Computed values

| Crystal | Symmetry | Method | Result | experiment |
|---|---|---|---|---|
| Bi15Ni27S16 | Pm, monoclinic | r2SCAN | cell volume per atom 17.8 Å^3/atom | - |
| CsOTe2Ti2 | P4/mmm, tetragonal | r2SCAN | magnetic moment per atom 0.00 μ_B/atom | - |
| Ag10FO16P4Ru | C2, monoclinic | HSE06 | theoretical Eg (direct) 2.10 eV | - |
| LaNi3 | Pmma | r2SCAN+rVV10 | cell volume per atom 15.7 Å^3/atom | LaNi3 (R-3m): volume 15.56 Å³/atom (diffraction) |